DFT results

## wurtz-stannite Cu2CdSiS4
r²SCAN results
mean atomic volume: 19.1 Å^3/atom
observed: volume 19.24 Å³/atom (diffraction)

## Sc2BiSe [R-3m, #166]
r²SCAN results
⟨ε2^inter⟩ (λ = 800–2500 nm): 13.6
mean absorption cross section per unit volume of a small sphere in water at wavelengths from 700 to 1350 nm: 8.8 μm² per μm³
mean absorption cross section per unit volume of a small sphere in water at wavelengths from 400 to 700 nm: 15.4 μm² per μm³

## DyB2C2 [P4/mbm, #127]
GGA-PBEsol results
ρ_calc: 6.97 g/cm3
decomposition energy ΔEd (compound minus competing phases): -23 meV/atom
density of states at the Fermi energy: 0.17 per eV per atom

## SrCaPb2O6 [Pmc2_1, #26], wavelength: 248, thickness: 2000, diameter: 50, bias: 3, gap: HSE06, bands: semilocal
AMSET (on r2SCAN's bands) results
μn (photodiode): 33.9 cm2/V·s
mobility μp of holes in the photodiode material: 7.8 cm2/V·s

## Cu2CdSnTe2Se2 [Fmm2, #42], (010) surface plane
r2SCAN+rVV10 results
γ_surf: 0.49 J m-2

## BiZrO4 [P-1]
HSE results
calculated smallest direct gap: 2.10 eV

## RbSmS2 [R-3m, #166]
r²SCAN results
phononic thermal conductivity κph parallel to the crystallographic a axis at 300 K from the BTE at the r2SCAN level: 4.26 W/m-K
κ_lat,b (300 K, BTE, r2SCAN): 4.26 W/m-K
r2SCAN BTE lattice thermal conductivity along c at 300 K: 2.34 W/m-K
phonon mean free path at 50% cumulative lattice thermal conductivity at 300 K (BTE, r2SCAN): 25.1 nm
lattice contribution to the thermal conductivity at 300 K (directional average, single isotope per element, r2SCAN + BTE): 3.69 W/m-K
four-phonon contribution to the total scattering rate of heat-carrying phonons at 300 K (BTE, r2SCAN): 10.7 %

## SrLaZnRuO6 [P21]
r²SCAN results
total magnetic moment per atom: 0.00 μ_B/atom

## MgZnTe2 [P-4m2, #115]
r2SCAN+rVV10 results
E_form: -0.76 eV/atom

## Os2AuBe3 [P4/mmm, #123]
r²SCAN results
ρ_calc: 14.54 g/cm3
decomposition energy ΔEd (compound minus competing phases): 158 meV/atom
atomisation energy per atom: 5.29 eV/atom
density of states at the Fermi energy: 0.48 per eV per atom

## Ba3Ta2O7 [I4/mmm, #139]
r²SCAN results
total magnetic moment per atom: 0.00 μ_B/atom

## InSnTe2 [R-3m, #166]
r2SCAN+rVV10 results
bulk modulus B: 48 GPa

## Ir2Ge3 [R-3c, #167]
r²SCAN results
ρ_calc: 11.11 g/cm3
decomposition energy ΔEd (compound minus competing phases): 79 meV/atom
atomisation energy per atom: 5.42 eV/atom
density of states at the Fermi energy: 0.61 per eV per atom

## YAl3O6 [C2/c, #15]
r²SCAN results
lattice thermal conductivity along the most conductive direction at 300 K (BTE, r2SCAN): 9.87 W/m-K

## protactinium pentachloride [C2/c, #15]
rev-vdW-DF2 results
ρ_calc: 3.76 g/cm3
decomposition energy ΔEd (compound minus competing phases): -194 meV/atom
observed: density 3.74 g/cm³ (monoclinic)

## L10 PdZn
r²SCAN results
ωp,mid/ωp,max (principal values): 0.70
solar absorptance of a flat surface: 32 %
visible light transmittance of a film 10 nm thick: 39 %
negative of the ratio of the real to the imaginary part of the permittivity at 532 nm: 0.341
reflectance at 532 nm: 54 %
difference in %R between polarizations (λ = 532 nm): 18 points